Within DD-r2SCANH, triclinic C₆H₂₈N₆S₆Ge₂ [P1̄, No. 2] (on the lattice of C6H28N6S6Sn2) is found to have a calculated band gap E_g of 5.09 eV.
Within GW (G₀W₀@r2SCAN), orthorhombic Bi₂Se₃ (-1.5% biaxial strain in the (001) plane) is found to have a calculated band gap E_g of 1.50 eV. When unstrained Bi2Se3 (quintuple-layer structure, R-3m) is measured, the band gap is 0.3 eV (ARPES).
cubic Ca₆HfS₈ [Fm3̄m, No. 225] (+3% uniaxial strain along [111]) was studied in HSE06, where its calculated band gap E_g equals 3.25 eV.
tetragonal ScMn₂Ga₄ [I4/mmm, No. 139] was studied in HISS, where its calculated band gap E_g equals 0.00 eV.
Within HSE06, A15 V₃Au (+1% uniaxial strain along [110]) is found to have a calculated band gap E_g of 0.00 eV. Experiment gives unstrained V3Au (A15, Pm-3n) a band gap of 0 eV (a metal, no gap).
trigonal MgLaNi₂Ga₂ [P3̄m1, No. 164] was studied in HSE06, where its calculated band gap E_g equals 0.00 eV.
monoclinic SnSi₃Se₈ [C2, No. 5] was studied in PBE0, where its calculated band gap E_g equals 3.40 eV.
Within r2SCAN0, orthorhombic Mg₂Cd₂ZnS₅ [Imm2, No. 44] is found to have a calculated band gap E_g of 4.09 eV.
orthorhombic Cu₄Lu₄Se₇S [Imm2, No. 44] was studied in Hartree-Fock, where its calculated band gap E_g equals 8.93 eV.
tetragonal TlAlPo₂ [I4/mcm, No. 140] was studied in PBEsol (remark: doubtful: the gap is so narrow that the bands may be crossed or inverted), where its calculated band gap E_g equals 0.03 eV.
tetragonal TaO₂ [I4₁/a, No. 88] (+1.5% shear strain between [110] and [001]) was studied in HSEsol (remark: doubtful: the k-points may have missed a band edge, or a crossing of bands), where its calculated band gap E_g equals 1.27 eV. Measurements on TaO2 (P42/mnm) find a band gap of 0.3 eV (film, spectroscopic ellipsometry).
Within DD-r2SCANH, monoclinic C₂₈H₁₆N₂ [C2/c, No. 15] (+3.6% shear strain between [010] and [001]) (remark: doubtful: the k-mesh, or the interpolation on it, may be too coarse) is found to have a calculated band gap E_g of 2.73 eV.
Within r2SCAN, hexagonal Nb₆FeBi₂ [P6̄2m, No. 189] (-4.5% biaxial strain in the (11-20) plane) is found to have a calculated band gap E_g of 0.00 eV.
tetragonal HgCr₂O₄ [I4₁/amd, No. 141] (-1% biaxial strain in the (100) plane) was studied in HSE06, where its calculated band gap E_g equals 2.80 eV.
Within r2SCAN-L, ferroelectric LiTaO3 [R3c] is found to have a calculated band gap E_g of 3.90 eV. Measurements on it find a band gap of 4.6 eV.
Within HSE06, tetragonal Fe₄PdPtB₄ [P4/m, No. 83] (spins ferromagnetic) is found to have a calculated band gap E_g of 0.00 eV.
Within GW (G₀W₀@HSE06), trigonal In₄Ga₂P₅As [P3m1, No. 156] is found to have a calculated band gap E_g of 1.14 eV.
tetragonal Sr₃NiN₂O [P4/mmm, No. 123] (+1.5% biaxial strain in the (001) plane) was studied in EV93, where its calculated band gap E_g equals 0.61 eV.
orthorhombic CsPo [Pbam, No. 55] (+2% biaxial strain in the (001) plane) was studied in HSE06, where its calculated band gap E_g equals 1.26 eV.
monoclinic AuSeO₃ [P2₁/m, No. 11] was studied in HSEsol, where its calculated band gap E_g equals 0.00 eV.
Within PBEsol, tetragonal CaAg₂O₄ [I4₁/a, No. 88] is found to have a calculated band gap E_g of 1.07 eV.
trigonal TlLiIrCl₆ [P312, No. 149] was studied in PBEsol, where its calculated band gap E_g equals 0.00 eV.
Within HSE06+D3(BJ), triclinic C₉H₇Bi₃ [P1̄, No. 2] is found to have a calculated band gap E_g of 0.00 eV.
cubic Ba₂GaVO₆ [Fm3̄m, No. 225] was studied in PBEsol, where its calculated band gap E_g equals 1.55 eV.